Calculated properties

## Ca₄FeN₄ [Ibca]
DFT (r2SCAN) results
mean atomic volume: 15 Å³ per atom

## C₆H₈CaO₇ [C2/m]
r2SCAN+rVV10 results
mean atomic volume: 10 Å³ per atom
observed: volume 9.95 Å³/atom (100 K, diffraction)